Computed values

r²SCAN run on FrGaF4 (P4/nmm) finished: V/N = 16.6 Å³/atom
r²SCAN+rVV10 run on TlZnGaS4 (I-4) finished: V/N = 22.4 Å³/atom
r²SCAN+rVV10 run on Ruddlesden-Popper Ba2ZrO4 (I4/mmm) finished: V/N = 16.8 Å³/atom; vs observed: volume 17.16 Å³/atom (diffraction)
r²SCAN+rVV10 run on B2AsP (Pna2_1) finished: V/N = 12.6 Å³/atom
r²SCAN run on Mg15Os6Sb2H36 (Pm) finished: V/N = 9.9 Å³/atom
r²SCAN+rVV10 run on NiFe2As2Te4 (P2_1/c) finished: V/N = 19.4 Å³/atom
r²SCAN run on K2Na5O2Cl3 (I4/mmm) finished: V/N = 20.9 Å³/atom
r²SCAN run on SrSiF6 (strontium hexafluorosilicate) (P4_2/mcm) finished: V/N = 12.5 Å³/atom
r²SCAN run on CuAl2-type Ta2Ni finished: V/N = 15.4 Å³/atom; vs observed: volume 15.69 Å³/atom (diffraction)
vdW-DF3-opt2 run on SrIF (P4/nmm) finished: V/N = 26.1 Å³/atom
vdW-DF3-opt2 run on Sc2PCl2 (R-3m) finished: V/N = 20.8 Å³/atom
PBEsol run on Be2SiO4 (beryllium silicate) (I-42d) finished: V/N = 8.1 Å³/atom; vs observed: Be2SiO4 (R-3): volume 8.85 Å³/atom (diffraction)
r²SCAN run on TmCuSi (P6_3/mmc) finished: V/N = 17.7 Å³/atom; vs observed: volume 17.69 Å³/atom (diffraction)
PBE run on TiMo2 (I4/mmm) finished: V/N = 15.8 Å³/atom
r²SCAN run on Ti2InB2 (P-6m2) finished: V/N = 12.9 Å³/atom
r²SCAN run on KNaPtH6 (F-43m) finished: V/N = 13.0 Å³/atom
PBE run on CsCaAl6Ge2 (P4/mmm) finished: V/N = 24.5 Å³/atom
PBE run on BaW2P2 (I4/mmm), no spin finished: V/N = 21.0 Å³/atom
r²SCAN+rVV10 run on high-temperature barium metasilicate finished: V/N = 15.8 Å³/atom
r²SCAN run on Ti2CuCd (P4mm) finished: V/N = 16.4 Å³/atom
r²SCAN+rVV10 run on Li2MgCl4 (Imma) finished: V/N = 19.8 Å³/atom
r²SCAN run on BaCaSiO4 (Pnma) finished: V/N = 14.7 Å³/atom; vs observed: BaCaSiO4 (P63mc): volume 13.17 Å³/atom (diffraction)
r²SCAN+rVV10 run on sudburyite (palladium antimonide) (P6_3/mmc) finished: V/N = 20.4 Å³/atom; vs observed: volume 20.10 Å³/atom (diffraction)
r²SCAN+rVV10 run on SrPd (Pm-3m) finished: V/N = 24.9 Å³/atom
r²SCAN run on LaPdCu4 (Cmmm) finished: V/N = 15.9 Å³/atom
r²SCAN run on La2IrSi3 (P6/mmm) finished: V/N = 21.7 Å³/atom
r²SCAN run on ErCu2Si2 (I4/mmm) finished: V/N = 15.3 Å³/atom
r²SCAN+rVV10 run on LiGaGe (F-43m) finished: V/N = 17.4 Å³/atom; vs observed: LiGaGe (P63mc): volume 17.07 Å³/atom (diffraction)
r²SCAN+rVV10 run on ordered Cd0.75Zn0.25Te (P-43m) finished: V/N = 34.2 Å³/atom
HSE06+D3 run on GaS (gallium(II) sulfide) (R3m) finished: V/N = 20.8 Å³/atom; vs observed: GaS (P63/mmc): volume 21.57 Å³/atom (diffraction)
HSE06+D3 run on Tl12Sb4Te3S9 (R3) finished: V/N = 28.5 Å³/atom
r²SCAN run on Ca2Si (P63/mmc) finished: V/N = 25.9 Å³/atom